Computed values

We ran AM05 on CoCuAl2 (space group #123) and found that its electronic density of states near the Fermi level (within about 0.2 eV) is 0.506 states/eV per atom, its average Fermi velocity is 4.519 10⁵ m/s, its spin polarization around the Fermi energy is 2.57 % and its largest atomic spin magnetic moment is 0.230 μB.

We ran r2SCAN+D3(BJ) on 1T-hafnium ditelluride and found that its a-axis lattice constant is 3.967 Å, its c lattice constant is 6.756 Å, its theoretical density is 7.822 g cm⁻³, its mean NN distance is 2.878 Å and its shortest distance between hafnium and a neighbouring atom is 2.878 Å. Experiment gives it a = 3.951, c = 6.658 Å.

We ran SCAN on Bi2RuAlO6 (space group #12) (remark: doubtful: it includes the strain energy of another functional's geometry) and found that its formation energy is -1.54 eV atom⁻¹.

When Sr2HfTiO6 (space group Amm2) (-1.5% uniaxial strain along [010]) is calculated with MACE-MPA-0 (machine-learned potential), the E_strain is 2.124 meV/atom and the longitudinal stress in uniaxial tension (+) or compression (−) is -3.401 GPa.

When WMoN3F3 (space group #8) (ε_biax = +1.2% in the (100) plane) is calculated with PBEsol, the electronic density of states near the Fermi level (within about 0.2 eV) is 0.387 states/eV per atom, the E_strain is 2.989 meV/atom and the mean in-plane normal stress in the tension-positive convention is 2.991 GPa.

We ran r2SCAN+D3(BJ) on P (space group Cmce) and found that its volume is 19.4 Å^3/atom. As measured, it has a volume of 19.03 Å³/atom (293 K, diffraction).

We ran PBE on Y2ScAlN4 (space group #25) and found that its volume is 14.5 Å^3/atom.

We ran PBEsol on PdNiGeSi (space group #6) and found that its electronic density of states near the Fermi level (within about 0.2 eV) is 0.294 states/eV per atom.

When TaNbVN3 (space group #174) (ε_biax = -1.5% in the (0001) plane) is calculated with PBE, the out-of-plane strain ε⊥ for the (0001) orientation is 0.705 %.

We ran PBEsol on Tl2Te5 (space group I4/m) and found that its formation energy is -0.01 eV atom⁻¹.

We ran PBEsol on Pb3Ti2SnO9 (space group Cm) and found that its formation energy is -2.06 eV atom⁻¹.

We ran LDA on BaSrZr2O6 (space group #38) (ε_biax = -1.5% in the (001) plane) and found that its E_strain is 6.664 meV/atom and its mean in-plane normal stress in the tension-positive convention is -5.006 GPa.

We ran LDA on PdNi3Sn4 (space group #6) (remark: doubtful: it includes the strain energy of another functional's geometry) and found that its formation energy is -0.33 eV atom⁻¹.

When GeSi2 (space group Imma) (at 4.5 GPa) is calculated with GFN1-xTB (tight binding) (remark: doubtful: the gap is so narrow that the bands may be inverted), the orientationally averaged effective hole mass (harmonic average) is 0.216 m₀.

When titanium orthosilicate (space group #4) is calculated with SevenNet-0 (machine-learned potential) (remark: without LO-TO splitting), the highest-frequency Γ mode without LO–TO splitting is 1120 cm^-1.

We ran LAK on NbZrO4 (space group #115) (ε_biax = -1% in the (110) plane) and found that its calculated energy gap is 0.00 eV.

We ran LDA (VWN) on PtMn (space group #166) (remark: not the ground state) and found that its magnetic moment per atom is 1.89 μ_B/atom.

When Na3ZnCl5 (space group #140) is calculated with PBEsol, the electron effective mass is 0.38 m₀.

When InGaP2 (space group P3m1) (-1.6% biaxial strain in the (0001) plane) is calculated with PBE, the volume is 23.0 Å^3/atom.

We ran MACE-MPA-0 (machine-learned potential) on MnZnO2 (space group #156) (remark: not the ground state) and found that its VRH shear modulus G is 28.13 GPa, its Young's modulus (Voigt–Reuss–Hill average) is 77.70 GPa, its C11 is 153.5 GPa, its C12 is 94.40 GPa, its C13 is 84.52 GPa and its C33 is 149.1 GPa.

We ran PBEsol on CoPd (space group #166) and found that its electronic density of states near the Fermi level (within about 0.2 eV) is 1.097 states/eV per atom, its average Fermi velocity is 3.546 10⁵ m/s, its spin polarization around the Fermi energy is -74.00 % and its largest atomic spin magnetic moment is 1.882 μB. Experimentally, CoPd (phase not stated) has an ordered moment of 2 μB (for Co, neutron diffraction).

When IrPt2NiSi4 (space group #6) (ε_biax = -4.5% in the (001) plane) is calculated with PBEsol, the longest Ni–X distance (X = first-shell neighbor) is 2.916 Å and the out-of-plane strain ε⊥ for the (001) orientation is 4.591 %.

When Cr3MoO12 (space group #99) is calculated with PET-OMat-S (machine-learned potential), the lowest zone-center optical phonon frequency (negative if imaginary) is -277.2 cm^-1.

When Heusler LiAg2In (space group #225) (+2% strain applied along the [111] axis) is calculated with LDA, the calculated energy gap is 0.00 eV.

When SrYCoO4 (space group I4mm) is calculated with PBEsol, the electronic density of states near the Fermi level (within about 0.4 eV) is 0.270 states/eV per atom.

When lutetium tantalate (space group #65) is calculated with LDA, the calculated energy gap is 2.64 eV.

We ran MACE-MPA-0+D3(BJ) (machine-learned potential) on Ga2SeS (space group #156) (ordered P3m1 structure with 33% unlike-atom pairs) and found that its volume is 23.4 Å^3/atom.

When B8N7P (space group Fmm2) is calculated with PET-OMat-S (machine-learned potential) (remark: doubtful: it includes the strain energy of another functional's geometry), the formation energy is -0.88 eV atom⁻¹.

When delta-titanium dihydride (space group #225) is calculated with LDA, the lowest zone-center optical phonon frequency (negative if imaginary) is 1184 cm^-1.

We ran PET-OMat-S (machine-learned potential) on AuCu2Sn (space group #187) (remark: without LO-TO splitting) and found that its highest-frequency Γ mode without LO–TO splitting is 232 cm^-1.

When Hg2PbSnS4 (space group #65) is calculated with LDA, the volume is 21.7 Å^3/atom.

We ran PBEsol on Mg6CdZnO8 (space group #123) (+1% strain applied along the [001] axis) and found that its a-axis lattice constant is 4.313 Å, its c lattice constant is 8.666 Å, its theoretical density is 4.652 g cm⁻³, its mean NN distance is 2.115 Å, its minimum first-shell coordination distance d_min of O is 2.035 Å and its longest O–X distance (X = first-shell neighbor) is 2.298 Å.